Computed values

compound & space group & case & theory & remark & result & observed \\
\hline
SiO2 & Pmma & neutral Si vacancy (site 1 of 2), 36-atom cell & HISS & - & computed largest E_g near the Fermi energy 2.661 eV; computed electronic gap between occupied and empty levels 0.330 eV; net spin magnetisation per cell 4 μB; highest spin moment of any atom 0.803 μB & undoped SiO2 (phase not stated): band gap = 9.0 eV (indirect) \\
InGaN2 & Amm2 & Ge substituting for In (site 2 of 3), 1 in 8 & r²SCAN+SOC & - & computed largest E_g near the Fermi energy 0.692 eV; computed electronic gap between occupied and empty levels 0.000 eV & In0.5Ga0.5N (alloy, wurtzite, P63mc): band gap = 1.75 eV (film, 295 K, optical absorption) \\
ilmenite-type magnesium titanium trioxide & - & zinc on the titanium site (Zn_Ti), sublattice concentration 1/8 & GW (G0W0 from r²SCAN) & - & computed largest E_g near the Fermi energy 3.919 eV; computed electronic gap between occupied and empty levels 1.352 eV & undoped MgTiO3 (geikielite, R-3): band gap = 3.7 eV \\
Ga2AsSb & Pmn21, no. 31 & aluminum on the gallium site (Al_Ga) (site 3 of 4), sublattice concentration 1/16 & GW (G0W0 from r²SCAN) & - & computed largest E_g near the Fermi energy 0.874 eV; computed electronic gap between occupied and empty levels 0.874 eV & undoped GaAs0.5Sb0.5 (alloy, F-43m): band gap = 0.81 eV \\
La2NiGaO6 & C2/m & neutral O vacancy (site 2 of 2), 40-atom cell & HSE06 & - & computed largest E_g near the Fermi energy 1.271 eV; computed electronic gap between occupied and empty levels 1.271 eV; highest spin moment of any atom 1.687 μB & - \\
BeZnS2 & I-42d, no. 122 & neutral vacant sulfur site (Vac_S), supercell size: 32 atoms & HSE06 & - & computed largest E_g near the Fermi energy 2.894 eV; computed electronic gap between occupied and empty levels 2.894 eV & - \\
CsCl2 & P-1, no. 2 & neutral vacant chlorine site (Vac_Cl) (1-fold site), supercell size: 30 atoms & HISS & doubtful & computed largest E_g near the Fermi energy 3.020 eV & - \\
Mo4S2Se3Te3 & P1, no. 1 & - & HSE06+D3(BJ) & - & computed largest E_g near the Fermi energy 0.999 eV; computed electronic gap between occupied and empty levels 0.999 eV & - \\
La2Sn2O7 (lanthanum stannate) & Fd-3m, no. 227 & - & DD-r²SCANH & - & computed largest E_g near the Fermi energy 5.502 eV; computed electronic gap between occupied and empty levels 5.502 eV & optical gap = 3.93 eV (cubic, hydrothermal powder, 13 nm crystallites, from absorption edge, UV-vis diffuse reflectance) \\
Ba2Ta2O7 & Cmcm & neutral Ba vacancy (6-fold site), 44-atom cell & r2SCAN & - & computed largest E_g near the Fermi energy 3.119 eV; computed electronic gap between occupied and empty levels 0.000 eV & - \\
Al4PAsSb2 & R3m, no. 160 & neutral antimony on the phosphorus site (Sb_P), supercell size: 32 atoms & PBEsol & - & computed largest E_g near the Fermi energy 0.291 eV; computed electronic gap between occupied and empty levels 0.291 eV & - \\
Ga7Te10 & R32, no. 155 & copper on the tellurium site (Cu_Te) (site 1 of 5), sublattice concentration 1/20 & r2SCAN & - & computed largest E_g near the Fermi energy 0.569 eV; computed electronic gap between occupied and empty levels 0.000 eV & - \\
CoPbO6At & P312, no. 149 & neutral fluorine interstitial (F_i), supercell size: 27 atoms & HSE06 & doubtful: the moment doesn't fit the electron count, so bands are partly filled on this k-mesh & computed largest E_g near the Fermi energy 1.272 eV; computed electronic gap between occupied and empty levels 0.000 eV; net spin magnetisation per cell 0.750 μB; highest spin moment of any atom 0.057 μB & - \\
Si4C & C2, no. 5 & arsenic on the silicon site (As_Si) (site 4 of 5), sublattice concentration 1/32 & r2SCAN & - & computed largest E_g near the Fermi energy 0.629 eV; computed electronic gap between occupied and empty levels 0.000 eV & Si0.8C0.2 (alloy, amorphous): band gap = 2.0 eV (film, plasma-deposited from SiH4 and C2H4) \\
Ca2TeF2 & I4/mmm, no. 139 & bismuth on the tellurium site (Bi_Te), sublattice concentration 1/5 & PBEsol & - & computed largest E_g near the Fermi energy 1.121 eV; computed electronic gap between occupied and empty levels 0.000 eV & - \\
Sb2SnSe5 & P1, no. 1 & neutral vacant selenium site (Vac_Se) (site 1 of 5), supercell size: 32 atoms & mBEEF & - & computed largest E_g near the Fermi energy 1.179 eV; computed electronic gap between occupied and empty levels 1.179 eV & - \\
Pb7Se4Te3 & Cm & S substituting for Se (site 4 of 4), 1 in 12 & r2SCAN & - & computed largest E_g near the Fermi energy 0.665 eV; computed electronic gap between occupied and empty levels 0.665 eV & - \\
SrPb2Ti3O9 & Pm, no. 6 & neutral vacant oxygen site (Vac_O) (site 6 of 9), supercell size: 30 atoms & HSE06 & - & computed largest E_g near the Fermi energy 1.976 eV; computed electronic gap between occupied and empty levels 1.058 eV & - \\
CoCNO2H5Cl2 & C2/c, no. 15 & neutral vacant nitrogen site (Vac_N), supercell size: 48 atoms & r²SCANh & doubtful & computed largest E_g near the Fermi energy 1.128 eV & - \\
wolframite-type nickel(II) molybdate & P2/c, no. 13 & antimony on the molybdenum site (Sb_Mo), sublattice concentration 1/4 & HISS & not the ground state; doubtful & computed largest E_g near the Fermi energy 1.911 eV & undoped NiMoO4 (P2/c): band gap = 1.7 eV (polycrystal, 295 K, optical reflectance edge) \\
AlSCl & P21/m & Hg substituting for Al, 1 in 8 & r²SCAN+D3(BJ) & - & computed largest E_g near the Fermi energy 2.976 eV; computed electronic gap between occupied and empty levels 0.236 eV & - \\
Cs4Cl3Br & I4/mmm & neutral Cl vacancy (site 1 of 2), 32-atom cell & HSE06 & - & computed largest E_g near the Fermi energy 4.507 eV; computed electronic gap between occupied and empty levels 0.470 eV; net spin magnetisation per cell 1 μB; highest spin moment of any atom 0.012 μB & - \\
Ga2Al2NP3 & Pm, no. 6 & - & MS1 & - & computed largest E_g near the Fermi energy 1.060 eV; computed electronic gap between occupied and empty levels 1.060 eV & - \\
Ba2BiNbO6 & R3, no. 146 & - & GW (G0W0 from r²SCAN) & - & computed largest E_g near the Fermi energy 4.097 eV; computed electronic gap between occupied and empty levels 4.097 eV & Ba2BiNbO6 (double perovskite, R-3): band gap = 2.8 eV (film, 300 K, UV-vis-NIR absorption) \\
In2AlP3 & C2 & - & r2SCAN & - & computed largest E_g near the Fermi energy 1.833 eV; computed electronic gap between occupied and empty levels 1.833 eV & - \\
cubic barium metastannate & - & silicon on the tin site (Si_Sn), sublattice concentration 1/8 & HSE06 & - & computed largest E_g near the Fermi energy 2.267 eV; computed electronic gap between occupied and empty levels 2.267 eV & undoped BaSnO3 (Pm-3m): band gap = 3.15 eV (powder, diffuse reflectance) \\
ilmenite-type zinc metatitanate & - & palladium on the zinc site (Pd_Zn), sublattice concentration 1/8 & HSE06 & - & computed largest E_g near the Fermi energy 2.887 eV; computed electronic gap between occupied and empty levels 2.887 eV; net spin magnetisation per cell 2 μB; highest spin moment of any atom 1.387 μB & undoped ZnTiO3 (R-3): band gap = 3.06 eV \\
GaAlSb2 & C222 & - & SCAN+rVV10 & - & computed largest E_g near the Fermi energy 0.737 eV; computed electronic gap between occupied and empty levels 0.737 eV & - \\
InGaS3 & P61, no. 169 & selenium on the sulfur site (Se_S) (site 2 of 3), sublattice concentration 1/18 & r2SCAN & - & computed largest E_g near the Fermi energy 2.501 eV; computed electronic gap between occupied and empty levels 2.501 eV & undoped InGaS3 (P61): band gap = 2.73 eV (imaging spectroscopic ellipsometry) \\
spinel cadmium indium oxide & - & copper on the indium site (Cu_In), sublattice concentration 1/8 & HSE06 & - & computed largest E_g near the Fermi energy 2.221 eV; computed electronic gap between occupied and empty levels 2.221 eV; net spin magnetisation per cell 2 μB; highest spin moment of any atom 1.077 μB & - \\
cubic magnesium dioxide & - & indium on the magnesium site (In_Mg), 25% In doping & HSE06 & - & computed largest E_g near the Fermi energy 3.544 eV; computed electronic gap between occupied and empty levels 3.544 eV; net spin magnetisation per cell 1 μB; highest spin moment of any atom 0.442 μB & MgO2 (Pa-3): optical gap = 4.41 eV (nanostructure, UV-Vis absorption) \\
InGa6AlSb8 & P1, no. 1 & neutral indium on the gallium site (In_Ga) (site 6 of 6), supercell size: 32 atoms & PBEsol0 & - & computed largest E_g near the Fermi energy 1.300 eV; computed electronic gap between occupied and empty levels 1.300 eV & - \\